| formula | symmetry | case | method | remark | result | lab value |
|---|---|---|---|---|---|---|
| AuC₂Hf₄P | P6̄m2, #187 | - | DFT-r2SCAN | - | V/N 16 Å3/atom | - |
| laitakarite (Bi₄SSe₂) | - | Bi_Se (q = 0), 28-atom supercell, referenced to the pure elements | vdW-DF2 | doubtful: it includes the strain energy of another functional's geometry | formation energy 1.3 eV | - |
| AsGeLa₄S₂ | P2/m, #10 | Ge_S (q = 0) (site 1 of 2), 32-atom supercell | r²SCAN+SOC | - | electronic density of states near the Fermi level (within about 0.4 eV) 0.234 states/eV per atom | - |
| Au2InAl3 | P-4m2 | Mg substituting for In, 1 in 4 | DFT-r2SCAN | - | a-axis length 4.338 angstrom; c-axis lattice parameter 6.153 angstrom; average distance from the impurity site to the 10 nearest atoms 2.907 angstrom; ΔV/V (per-atom volumes) -0.660 % | - |
| CaZrP | P4/nmm | (100) surface, 6.2 Å film | PET-OMAD-S (machine-learned potential) | - | γ_surf 1.2 J m-2 | - |
| La₃N₆Ti₂(101) slab | I4/mmm, #139 | 7.7 Å thin film | DFT-r2SCAN | - | γ_surf 1.2 J m-2 | - |
| Ge₂Si₃Sn(010) slab | Cm, #8 | H-capped slab of thickness 8.0 Å | DFT (LDA) | - | computed E_gap 1.1 eV | - |
| AlC₂Zr₃ MAX phase | - | Ti_Zr (3-fold site), on 1 of 24 sublattice sites | HISS | - | electronic density of states near the Fermi level (within about 0.4 eV) 0.206 states/eV per atom | - |
| CuFSeSr(100) slab | P4/nmm, #129 | 4.0 Å thin film | DFT-HSE06 | - | computed direct gap E_g,dir 1.873 eV | CuFSeSr (P4/nmm): optical gap = 2.8 eV (at an unstated temperature, by optical transmission, on a film) |
| O₆RuSrTe | P312, #149 | - | DFT-HSE06 | - | a-axis length 5.218 angstrom; c-axis lattice parameter 5.382 angstrom | - |
| AgCaCuSi₂ | - | (100)-oriented slab, approximately 8 Å thick | DFT-r2SCAN | doubtful: the k-mesh, or the interpolation on it, may be too coarse | work function Φ 4.0 eV | - |
| AsBiNa₆(112̄0) slab | P6̄m2, #187 | 13.1 Å thin film | HISS | - | EA 3.2 eV | - |
| La3Pt4Ge2 | C2/m | neutral Ge interstitial, 27-atom cell, from the pure elements | DFT-PBEsol | - | formation energy -0.2 eV | - |
| Ag2Sn | C2/m | Si substituting for Sn, 1 in 12 | DFT-r2SCAN | - | a-axis length 9.729 angstrom; cell length b 4.224 angstrom; c-axis lattice parameter 5.982 angstrom; average distance from the impurity site to the 12 nearest atoms 2.988 angstrom; ΔV/V (per-atom volumes) -1.209 % | - |
| tetragonal O₃SrTi | I4/mcm, #140 | Y_Ti, on 1 of 8 sublattice sites | DFT-PBEsol | - | substitution energy 2.8 eV | - |
| FePtSc₂ | Fm3̄m, #225 | Va_Sc (q = 0), 32-atom supercell, referenced to the pure elements | MACE-MPA-0 (machine-learned potential) | - | formation energy 3.2 eV | - |
| BiSc₅Se₄ | Immm, #71 | Va_Se (q = 0) (site 2 of 2), 30-atom supercell, referenced to the pure elements | DFT (LDA) | doubtful: it includes the strain energy of another functional's geometry | formation energy 4.2 eV | - |
| W2SeTe3 | P2/m | sheet, 4 layers | DFT-HSE06 | - | computed direct gap E_g,dir 1.408 eV; m_h* (harmonic average over directions) 1.250 m_e | - |
| AgCu4Sn | F-43m | neutral Ag-on-Cu antisite, 24-atom cell | DFT-r2SCAN | - | average nearest-neighbor outward relaxation at the defect site 0.076 angstrom; maximum change in position of a host atom 0.088 angstrom | - |
| KBaVF6 | P3m1 | neutral K interstitial, 27-atom cell, from the pure elements | GAM | doubtful: it includes the strain energy of another functional's geometry | formation energy 1.9 eV | - |
| In₂S₃(101̄0) slab | R3̄c, #167 | 3.8 Å thin film | DFT-PBEsol | - | computed direct gap E_g,dir 1.878 eV | bulk In2S3 (β, tetragonal, spinel type, I41/amd): smallest direct gap = 2.03 eV |
| Hf2TaSe4Te2 | P3m1 | neutral Se vacancy (site 2 of 4), 36-atom cell, from the pure elements | DFT-r2SCAN | doubtful: it includes the strain energy of another functional's geometry | formation energy 4.1 eV | - |
| Ga5PAs2Sb2 | Cm | (010) surface, 6.1 Å film | PBEsol+D3(BJ) | doubtful: it includes the strain energy of another functional's geometry | γ_surf 1.0 J m-2 | - |
| AsLaORh | P4/nmm, #129 | - | PBEsol+DMFT | - | maximum PM-phase persistent d-shell moment 0.130 μB; highest instantaneous on-site magnetic moment of the d electrons 1.205 μB; mass enhancement m*/m 1.135 | - |
| ScTiNi2 | P4/mmm | (110) surface, 8.5 Å film | DFT-HSE06 | - | electronic density of states near the Fermi level (within about 0.2 eV) 0.428 states/eV per atom | - |
| ScZn₂Zr(110) slab | Fm3̄m, #225 | 4.7 Å thin film | r²SCAN+SOC | - | γ_surf 1.5 J m-2 | - |
| IrPt₈(110) slab | I4/mmm, #139 | 17.6 Å thin film | vdW-DF2 | - | electronic density of states near the Fermi level (within about 0.2 eV) 1.802 states/eV per atom | - |
| Au₃Ni₃Te₈ | R3̄m, #166 | In_Au (6-fold site), on 1 of 6 sublattice sites | DFT-PBEsol | - | substitution energy -0.2 eV | - |
| Bi₄CeLaLi₆ | C2/m, #12 | - | DFT-PBEsol | - | electronic density of states near the Fermi level (within about 0.4 eV) 0.714 states/eV per atom; near-E_F spin polarization 72.39 %; largest local magnetic moment (spin contribution) 0.931 μB; ΔH_mix relative to Li₃CeBi₂ (P3̄m1) and Li₃LaBi₂ (P3̄m1) 0.643 meV/atom | - |
| ScAu3 | Pmmn | (100) surface, 7.2 Å film | DFT-r2SCAN | - | γ_surf 1.1 J m-2 | - |
| S₄SnTe | - | Bi_Sn in a sheet, on 1 of 12 sublattice sites | rMS-RPBEl | doubtful | total spin magnetic moment of the cell 1 μB | - |
| AsTa | I4₁md, #109 | Nb_As, on 1 of 18 sublattice sites | DFT-HSE06 | - | substitution energy 4.1 eV | - |